First-principles data

Experimentally, Sr2FeTaO6 (alloy, Pnma) has a band gap of 2.08 eV (nanostructure, diffuse reflectance). With HSE12s, we obtain for Sr₂FeTaO₆ (strontium iron tantalum oxide) (Fm-3m) (remark: not the ground state) a calculated largest Eg near the Fermi energy of 3.626 eV, a calculated E_gap (HOMO-LUMO) of 3.626 eV and a maximum spin magnetic moment on a single atom of 4.341 μB.